Simulation summary

TiO2 [P21/c], on the lattice of HfO2 | HSE (remark: doubtful: a control may not isolate what it is meant to, or may not be quite as described) | calculated Eg^dir 4.184 eV; vs experiment: unstrained TiO2 (anatase, I41/amd): smallest direct gap = 3.98 eV (experiment quoted from earlier work)
CaGa4O7 [C2/c], [001] axis strained by -3%, remaining dimensions unchanged | HSE06@PBE | calculated Eg^dir 4.207 eV
ordered Hf0.75Zr0.25O2 [P-4m2], -1% (100) biaxial strain | HSE06@PBE | calculated Eg^dir 6.381 eV
Ba2ScTaO6 [P4/mmm] | r²SCAN | calculated Eg^dir 1.523 eV; vs experiment: Ba2ScTaO6 (Fm-3m): band gap = 4.66 eV (powder, diffuse reflectance)
InGaSTe [Pm], (001) in-plane biaxial strain of +2.4%, no out-of-plane cell relaxation | HSE06@PBE | calculated Eg^dir 1.367 eV
rhombohedral BiFeO3 [R3c] | GGA-PBE | calculated Eg^dir 1.149 eV
ZrMo2O8 [C2/c], -3% biaxial strain in the (010) plane | HSE06@PBE | calculated Eg^dir 4.779 eV
La2ZnSiO6 [P4/mmm] | HSEsol | calculated Eg^dir 4.182 eV
LaAuO2 [R-3m], at 10 gigapascals | r²SCAN | calculated Eg^dir 2.812 eV
GaSbSeTe2, sheet | GGA-PBEsol (remark: doubtful: the gap is so narrow that the bands may be crossed or inverted) | calculated Eg^dir 1.036 eV
YGa3N4 [P3m1] | rSCAN | calculated Eg^dir 2.130 eV
SnO [Cmc21], at 6 gigapascals | PBE+D3(BJ) | calculated Eg^dir 1.332 eV; vs experiment: SnO (P4/nmm) at ambient pressure: smallest direct gap = 2.27 eV
2H-SnS2 [P-3m1] | GW (G0W0@PBE) | calculated Eg^dir 2.623 eV; vs experiment: smallest direct gap = 2.88 eV (CdI2 type, single crystal, forbidden direct transitions, optical absorption)
LaYS3 [P3m1] | HSE | calculated Eg^dir 3.126 eV; vs experiment: LaYS3 (P21/m): band gap = 2.0 eV (at an unstated temperature)
HfZr3O8 [P-4m2], -3% uniaxial strain along [110], other dimensions held | GGA-PBEsol | calculated Eg^dir 4.117 eV
ordered In0.5Ga0.5Se [Pm] | PBE+D3 | calculated Eg^dir 0.420 eV